Compound	Space group	System	Theory	Remark	Result	lab value
In4Al4PAs7	R3m	neutral In vacancy (site 4 of 4), 48-atom cell, from the pure elements	PBEsol	doubtful	defect formation energy 2.8 eV	-
α-PbO	P4/nmm	-	r²SCAN	-	calculated widest gap near the Fermi level 1.529 eV; calculated gap between filled and empty levels 1.529 eV	band gap = 1.9 eV (tetragonal alpha-PbO, optical measurement)
Ge2NiPd2Ru	P42/nmc	(001) surface plane, 12.7 Å thick film	PET-OMat-S (machine-learned potential)	-	surface energy 1.1 J/m²	-
B2V3	P4/mbm	lanthanum on the vanadium site (12-fold site), 1 in every 18 substituted	PBEsol	-	density of states within about 0.4 eV of the Fermi level 0.409 states/eV per atom	-
At2Br	C2	-	LDA	-	mean electron mass 0.51 electron masses	-
Mo6AgSe8	R-3	neutral Se vacancy (next to 1 Ag and 3 Mo), 30-atom cell, from the pure elements	PET-MAD-S 1.6 (machine-learned potential)	-	defect formation energy 1.8 eV	-
ScPo	P63/mmc	-	r²SCAN	doubtful	mean Fermi velocity 2.844 10⁵ m/s	-
AlTi5Zn2	I4/mmm	-	PBEsol	-	elastic constant C33 162.7 GPa; elastic constant C44 97.87 GPa; Poisson's ratio (Hill average) 0.290; longitudinal speed of sound in a polycrystal 6.112 km/s; transverse speed of sound in a polycrystal 3.326 km/s; elastic Debye temperature 443.3 K	-
MnO8Ti3	Cm	-	PBEsol	-	shear modulus (Hill average) 69.37 GPa; Young's modulus (Hill average) 186.0 GPa; highest zone-centre vibration of the computed cell 845.3 cm⁻¹; largest spin moment on one atom 2.353 μB; Poisson's ratio (Hill average) 0.341; longitudinal speed of sound in a polycrystal 8.544 km/s	-
BGa3N3P	P3m1	neutral boron on the phosphorus site, 32 atoms per supercell	HSE06	doubtful	net spin moment of the cell 0.222 μB; largest spin moment on one atom 0.061 μB	-
ordered In0.5Ga0.5S	P21/m	(010) surface plane, 11.0 Å thick film	r²SCAN	-	calculated band gap 1.4 eV	-
AgCl3Mg	R-3	(11-20) surface plane, 13.0 Å thick film	HSE06	-	ionization potential 7.9 eV	-
Ga2NP	P1	sulfur on the phosphorus site (site 2 of 2), 1 in every 8 substituted	LDA	-	calculated widest gap near the Fermi level 0.395 eV; calculated gap between filled and empty levels 0.000 eV	-
Au3Pd4Y	Pmma	-	PBEsol	-	density of states within about 0.4 eV of the Fermi level 0.352 states/eV per atom	-
ordered Rb0.5K0.5C	Pnma	(010) surface plane, 8.6 Å thick film	PBEsol	-	surface energy 0.3 J/m²	-
AgAl2Te4	P-42m	-	r²SCAN	-	density of states within about 0.4 eV of the Fermi level 0.409 states/eV per atom	-